First-principles data

Within r2SCAN, MgZn₃O₄ [#8] (biaxial ε_∥ = +2.4%, (100) plane) is found to have a calculated band gap of 1.8 eV. When MgZn3O4 (alloy, P63mc) is measured, the band gap is 3.83 eV (film, optical absorption).